Task: estimate the GGA-PBEsol result for HfZr (P-6m2) (-1.5% biaxial strain in the (0001) plane).
Answer: cell parameter a 3.122 Å, c 5.128 Å, volumetric mass density 10.35 g/cc, mean nearest-neighbour (NN) spacing 3.122 Å, smallest first-neighbour distance of zirconium 3.122 Å and longest Zr bond length in the first coordination shell 3.134 Å

Task: estimate the GGA-PBE result for Fe3Si (Fm-3m, no. 225) (at 10 gigapascals).
Answer: cell parameter a 5.521 Å, volumetric mass density 7.719 g/cc, mean nearest-neighbour (NN) spacing 2.391 Å, smallest first-neighbour distance of silicon 2.391 Å, longest Si bond length in the first coordination shell 2.391 Å and (V − V_0)/V_0 -4.146 %
Measurements on Fe3Si (BiF3 type (D03), Fm-3m) at ambient pressure find a = 5.655 Å. Measurements on Fe3Si (D0_3, Fm-3m) at ambient pressure find a density of 7.25 g/cm³ (from lattice parameters).

Q: What does GGA-PBEsol give for Al2PtTa (Pmc21, no. 26)?
A: The cell parameter a is 4.526 Å, the unit-cell edge length b is 5.672 Å, the c is 4.861 Å, the volumetric mass density is 11.44 g/cc, the mean nearest-neighbour (NN) spacing is 2.710 Å and the smallest first-neighbour distance of tantalum is 2.739 Å.

Task: estimate the r²SCAN result for Ta3W3N4 (P4mm) (+0.5% uniaxial strain along [110]).
Answer: cell parameter a 3.036 Å, c 12.71 Å, volumetric mass density 16.30 g/cc, mean nearest-neighbour (NN) spacing 2.185 Å, smallest first-neighbour distance of nitrogen 2.169 Å and longest N bond length in the first coordination shell 2.289 Å

Task: estimate the GGA-PBEsol result for GaScAl2O6 (R3) (-1.5% biaxial strain in the (0001) plane).
Answer: cell parameter a 4.911 Å, c 13.50 Å, volumetric mass density 4.675 g/cc, mean nearest-neighbour (NN) spacing 1.898 Å, smallest first-neighbour distance of aluminum 1.869 Å and longest Al bond length in the first coordination shell 1.998 Å

Task: estimate the GGA-PBE result for BaCaOSe (P4/mmm, no. 123).
Answer: cell parameter a 4.000 Å, c 6.389 Å, volumetric mass density 4.423 g/cc, mean nearest-neighbour (NN) spacing 2.829 Å, smallest first-neighbour distance of calcium 2.829 Å and longest Ca bond length in the first coordination shell 3.195 Å

Task: estimate the GGA-PBEsol result for Cs2F2H2Mg (I4/mmm, no. 139).
Answer: cell parameter a 4.208 Å, c 14.62 Å, volumetric mass density 4.234 g/cc, mean nearest-neighbour (NN) spacing 2.290 Å, smallest first-neighbour distance of magnesium 1.952 Å and longest Mg bond length in the first coordination shell 2.104 Å

Q: What does PBE+D3(BJ) give for BiTaTe4 (Pmn21, no. 31)?
A: The cell parameter a is 3.865 Å, the unit-cell edge length b is 7.463 Å, the c is 12.71 Å, the volumetric mass density is 8.160 g/cc and the mean nearest-neighbour (NN) spacing is 2.822 Å.

Task: estimate the PBE+U result for Cr2FeO5 (Amm2, no. 38).
Answer: cell parameter a 9.884 Å, unit-cell edge length b 3.777 Å and c 9.826 Å

Task: estimate the GGA-PBE result for cubic spinel Cr2CuO4 (-0.75% isotropic strain within the (111) plane).
Answer: cell parameter a 8.350 Å, volumetric mass density 5.284 g/cc, mean nearest-neighbour (NN) spacing 1.982 Å, smallest first-neighbour distance of copper 2.006 Å, longest Cu bond length in the first coordination shell 2.008 Å and strain along the (111) plane normal 0.727 %
In the lab, unstrained Cr2CuO4 (spinel, Fd-3m) shows a = 8.35 Å. In the lab, unstrained Cr2CuO4 (phase not stated) shows a density of 5.4 g/cm³ (tetragonal crystals).

Task: estimate the GGA-PBE result for IrCo (R-3m) (-2.25% biaxial strain in the (0001) plane) (remark: not the ground state).
Answer: cell parameter a 2.604 Å, c 12.76 Å, volumetric mass density 16.71 g/cc, mean nearest-neighbour (NN) spacing 2.604 Å, smallest first-neighbour distance of cobalt 2.604 Å and longest Co bond length in the first coordination shell 2.604 Å

Q: What does GGA-PBEsol give for PtNiSi2 (Pm)?
A: The cell parameter a is 7.847 Å, the unit-cell edge length b is 3.484 Å, the c is 7.873 Å, the volumetric mass density is 9.601 g/cc, the mean nearest-neighbour (NN) spacing is 2.329 Å and the β (conventional cell) is 95.03 degrees.

Task: estimate the GGA-PBEsol result for Ge3Si11 (Imm2) (at 3 GPa).
Answer: cell parameter a 3.836 Å, unit-cell edge length b 3.836 Å, c 37.90 Å, volumetric mass density 3.137 g/cc, mean nearest-neighbour (NN) spacing 2.343 Å and smallest first-neighbour distance of germanium 2.362 Å

Task: estimate the PBE+U result for F7Li3Ni3O (R3m, no. 160).
Answer: cell parameter a 6.007 Å and c 14.54 Å

Q: What does r²SCAN give for CdK4P2 (R-3m, no. 166)?
A: The cell parameter a is 5.683 Å, the c is 27.09 Å, the volumetric mass density is 2.174 g/cc, the mean nearest-neighbour (NN) spacing is 2.914 Å, the smallest first-neighbour distance of potassium is 3.234 Å and the longest K bond length in the first coordination shell is 3.965 Å.
In the lab, it shows a = 5.681 Å (single crystal, single-crystal X-ray diffraction).

Q: What does GGA-PBEsol give for a two-dimensional structure of ordered ZrS0.5SeTe0.5?
A: The cell parameter a is 3.730 Å, the unit-cell edge length b is 6.494 Å, the mean nearest-neighbour (NN) spacing is 2.640 Å, the separation of the outermost nuclei along the surface normal is 3.498 Å, the smallest first-neighbour distance of selenium is 2.647 Å and the longest Se bond length in the first coordination shell is 2.694 Å.

Q: What does GGA-PBEsol give for CFe2Ti (Fm-3m, no. 225)?
A: The cell parameter a is 5.324 Å, the volumetric mass density is 7.550 g/cc and the mean nearest-neighbour (NN) spacing is 2.305 Å.

Q: What does rev-vdW-DF2 give for GeSb2S4 (R3m) (+4.5% uniaxial strain along [11-20])?
A: The cell parameter a is 3.868 Å, the c is 37.11 Å, the volumetric mass density is 4.481 g/cc, the mean nearest-neighbour (NN) spacing is 2.641 Å, the smallest first-neighbour distance of sulfur is 2.488 Å and the longest S bond length in the first coordination shell is 2.931 Å.

Task: estimate the GGA-PBE result for C2SiTa (P3m1, no. 156) (+1.5% isotropic strain within the (0001) plane).
Answer: cell parameter a 3.275 Å, c 16.34 Å, volumetric mass density 7.650 g/cc, mean nearest-neighbour (NN) spacing 1.980 Å, smallest first-neighbour distance of tantalum 2.036 Å and longest Ta bond length in the first coordination shell 2.165 Å

Task: estimate the GGA-PBEsol result for CuMgZn (Imma, no. 74).
Answer: cell parameter a 4.994 Å, unit-cell edge length b 5.040 Å, c 7.023 Å, volumetric mass density 5.758 g/cc, mean nearest-neighbour (NN) spacing 2.631 Å and smallest first-neighbour distance of magnesium 2.901 Å

Q: What does GGA-PBEsol give for AlBN2 (P3m1, no. 156) (-1% strain applied along the [11-20] axis)?
A: The cell parameter a is 2.854 Å, the c is 4.680 Å, the volumetric mass density is 3.332 g/cc, the mean nearest-neighbour (NN) spacing is 1.637 Å, the smallest first-neighbour distance of nitrogen is 1.516 Å and the longest N bond length in the first coordination shell is 1.894 Å.

Task: estimate the GGA-PBE result for ordered Mg0.125Zn0.875S (P3m1, no. 156) (+1% isotropic strain within the (0001) plane).
Answer: cell parameter a 7.819 Å, c 6.295 Å, volumetric mass density 3.679 g/cc, mean nearest-neighbour (NN) spacing 2.371 Å, smallest first-neighbour distance of sulfur 2.361 Å and longest S bond length in the first coordination shell 2.459 Å

Task: estimate the GGA-PBE result for Ag6InSn (P4/mmm, no. 123).
Answer: cell parameter a 4.287 Å, c 8.347 Å, volumetric mass density 9.533 g/cc and mean nearest-neighbour (NN) spacing 2.987 Å

Task: estimate the GGA-PBE result for AuMg3 (P63/mmc, no. 194) (+1.6% isotropic strain within the (0001) plane).
Answer: cell parameter a 4.782 Å, c 8.483 Å, volumetric mass density 5.336 g/cc, mean nearest-neighbour (NN) spacing 2.765 Å, smallest first-neighbour distance of magnesium 2.761 Å and longest Mg bond length in the first coordination shell 3.129 Å
Experiment gives unstrained AuMg3 (DO18, P63/mmc) a = 4.64, c = 8.46 Å.

Task: estimate the r²SCAN result for tetragonal O3RuSr (I4/mcm, no. 140) (-2% isotropic strain within the (001) plane).
Answer: cell parameter a 5.414 Å, c 8.126 Å, volumetric mass density 6.601 g/cc, mean nearest-neighbour (NN) spacing 2.086 Å, smallest first-neighbour distance of strontium 2.536 Å and longest Sr bond length in the first coordination shell 3.076 Å
In the lab, unstrained O3RuSr (orthorhombic, Pnma) shows a density of 6.484 g/cm³.

Task: estimate the GGA-PBEsol result for NiPt (R-3m, no. 166) (+2.4% strain applied along the [0001] axis).
Answer: cell parameter a 2.664 Å, c 12.85 Å, volumetric mass density 16.00 g/cc, mean nearest-neighbour (NN) spacing 2.637 Å, smallest first-neighbour distance of nickel 2.637 Å and longest Ni bond length in the first coordination shell 2.664 Å

Q: What does GGA-PBEsol give for Sn2FeTaO6 (Fm-3m) (remark: not the ground state)?
A: The cell parameter a is 7.937 Å, the volumetric mass density is 7.576 g/cc and the mean nearest-neighbour (NN) spacing is 2.145 Å.

Q: What does GGA-PBEsol give for CuF12FePt2 (P-1, no. 2) (-2.25% strain applied along the [100] axis)?
A: The cell parameter a is 4.953 Å, the unit-cell edge length b is 5.447 Å, the c is 8.759 Å, the volumetric mass density is 6.083 g/cc, the mean nearest-neighbour (NN) spacing is 1.955 Å and the ⟨ε_⊥⟩ is 0.399 %.

Task: estimate the GGA-PBE result for PtCoOSe (R3m) (+0.75% uniaxial strain along [1-100]).
Answer: cell parameter a 3.158 Å, c 19.98 Å, volumetric mass density 10.13 g/cc, mean nearest-neighbour (NN) spacing 2.074 Å, smallest first-neighbour distance of platinum 1.994 Å and longest Pt bond length in the first coordination shell 1.994 Å

Q: What does GGA-PBE give for AsNbO5 (P4/nmm, no. 129)?
A: The cell parameter a is 6.767 Å, the c is 4.150 Å, the volumetric mass density is 4.331 g/cc, the mean nearest-neighbour (NN) spacing is 1.724 Å, the smallest first-neighbour distance of oxygen is 1.703 Å and the longest O bond length in the first coordination shell is 1.776 Å.

Task: estimate the GGA-PBEsol result for Ba2O6SnTi (P4mm, no. 99).
Answer: cell parameter a 5.717 Å, c 4.135 Å, volumetric mass density 6.601 g/cc and mean nearest-neighbour (NN) spacing 2.136 Å

Q: What does GGA-PBEsol give for AgMn4O8 (R-3m) (+1.6% uniaxial strain along [11-20])?
A: The cell parameter a is 5.667 Å, the c is 16.93 Å, the volumetric mass density is 4.772 g/cc, the mean nearest-neighbour (NN) spacing is 1.947 Å, the smallest first-neighbour distance of silver is 2.444 Å and the longest Ag bond length in the first coordination shell is 2.461 Å.